Simulation summary

Task: estimate the PBEsol0 result for C5H3I2N (Fmm2).
Answer: calculated minimum direct band gap 5.204 eV

Task: estimate the HSE06+D3(BJ) result for C18H4Cl4As4S4 (P-1) (-3% uniaxial strain along [001]).
Answer: calculated minimum direct band gap 1.475 eV

Q: What does HSE06+D3(BJ) give for C3H6N8 (P-1) (at 2 GPa)?
A: The calculated minimum direct band gap is 5.281 eV.

Q: What does LC-ωPBE give for NiAs-type MgTe (P63/mmc) (+2% uniaxial strain along [11-20], other dimensions held)?
A: The calculated minimum direct band gap is 7.063 eV.
Measurements on unstrained MgTe (F-43m) find a band gap of 3.6 eV.